At the EAM (force field) level, CoNiAl2 in Imm2, orthorhombic shows a cell volume per atom of 13.2 Å³ per atom.

At the LAK level, Cu2TlTe2 in I4/mmm shows a cell volume per atom of 27.3 Å³ per atom.

At the DFT-LDA level, AlGaPSb in Pm shows a cell volume per atom of 23.7 Å³ per atom.

According to PET-OMat-S (machine-learned potential), Hf2WTiO8 in Cmm2, orthorhombic (-2.4% [001] uniaxial strain) has a cell volume per atom of 12.0 Å³ per atom.

According to PET-MAD-S 1.6 (machine-learned potential), A7 antimony (+2.25% (0001) biaxial strain) has a cell volume per atom of 32.2 Å³ per atom. As measured, unstrained Sb (R-3m) has a volume of 29.99 Å³/atom (78 K, diffraction).

At the GGA-PBEsol level, Ta3MoO6 in R3 shows a cell volume per atom of 11.1 Å³ per atom.

At the GGA-PBE level, TaNbN2 in P-6m2, hexagonal (+3% [11-20] uniaxial strain) shows a cell volume per atom of 11.1 Å³ per atom.

At the PET-OMat-S (machine-learned potential) level, Ni3SeO6 in R3, rhombohedral (+1% (10-10) biaxial strain) (remark: not the ground state) shows a cell volume per atom of 10.2 Å³ per atom.

According to r2SCAN+D3(BJ), SbBP2 in P3m1, trigonal has a cell volume per atom of 17.6 Å³ per atom.

According to PET-OMAD-S+D3(BJ) (machine-learned potential), BiSbTe3 in R3m, rhombohedral (+0.75% [1-100] uniaxial strain) has a cell volume per atom of 30.6 Å³ per atom.

At the GGA-PBE level, fluorite-type nickel disilicide shows a cell volume per atom of 13.5 Å³ per atom. Experiment gives NiSi2 (Fm-3m) a volume of 13.17 Å³/atom (diffraction).

At the GGA-PBE level, AuGaSeTe in P3m1, trigonal (pressurized to 2 GPa) shows a cell volume per atom of 27.9 Å³ per atom.

At the GGA-PBEsol level, V3WO8 in P2/m, monoclinic shows a cell volume per atom of 10.1 Å³ per atom.

At the SevenNet-l3i5 (machine-learned potential) level, RuCo5 in Amm2, orthorhombic (-3% (100) biaxial strain) shows a cell volume per atom of 11.0 Å³ per atom.

At the GGA-PBE level, Sm2Co2InSn3 in Cmcm, orthorhombic shows a cell volume per atom of 22.2 Å³ per atom.

According to r2SCAN+rVV10, lanthanum tantalate in P2/c, monoclinic (-0.5% [001] uniaxial strain) has a cell volume per atom of 13.6 Å³ per atom. Measurements on unstrained LaTaO4 (Cmc21) find a volume of 13.70 Å³/atom (diffraction).

At the GGA-PBE level, PtPdF8 in C2, monoclinic (-0.5% [100] uniaxial strain) shows a cell volume per atom of 13.6 Å³ per atom.

At the rSCAN level, MgZnO2 in R3m shows a cell volume per atom of 11.8 Å³ per atom.

According to DFT-LDA, ZnPb3O4 in P4mm, tetragonal has a cell volume per atom of 17.3 Å³ per atom.

At the GGA-PBEsol level, Mg3ZnSn2O8 in R-3m, rhombohedral shows a cell volume per atom of 11.3 Å³ per atom.

According to GGA-PBE, Mg2YVO6 in Cc has a cell volume per atom of 12.7 Å³ per atom.

According to GGA-PBE, SnGeSi4N8 in Pm, monoclinic has a cell volume per atom of 11.9 Å³ per atom.

At the GGA-PBE level, Sr2RuNbO6 in P4/mmm, tetragonal (+0.8% (110) biaxial strain) shows a cell volume per atom of 13.1 Å³ per atom.

At the MEAM (force field) level, L10 iron platinum (-1.6% (001) biaxial strain) shows a cell volume per atom of 13.2 Å³ per atom. Experiment gives unstrained FePt (P4/mmm) a volume of 13.70 Å³/atom (diffraction).

At the GGA-PBE level, Na2LiBi3S6 in P2/m, monoclinic shows a cell volume per atom of 22.8 Å³ per atom.

At the PBE+D3(BJ) level, InAlN2 in P3m1 (-1% biaxial strain in the (0001) plane) shows a cell volume per atom of 12.8 Å³ per atom.

According to PET-OMat-S (machine-learned potential), ZrMo3N4 in Cmmm, orthorhombic has a cell volume per atom of 10.6 Å³ per atom.

According to GGA-PBE, silicon carbide in Imm2, orthorhombic has a cell volume per atom of 10.7 Å³ per atom. In the lab, SiC (R3m) shows a volume of 10.36 Å³/atom (diffraction).

At the PET-MAD-S 1.6 (machine-learned potential) level, InBAsSb in Pmm2, orthorhombic (+1% (001) biaxial strain) (remark: doubtful: it relaxed to a cell whose proportions differ from the given one's by over 8%) shows a cell volume per atom of 22.8 Å³ per atom.

At the PBE+U level, Mn2Os2O9 in Fdd2, orthorhombic shows a cell volume per atom of 13.1 Å³ per atom.

At the GGA-PBEsol level, Be3ZnSe4 in P3m1, trigonal shows a cell volume per atom of 18.3 Å³ per atom.

At the SevenNet-l3i5 (machine-learned potential) level, CoCuAl in Pm, monoclinic (pressurized to 5 GPa) shows a cell volume per atom of 11.8 Å³ per atom.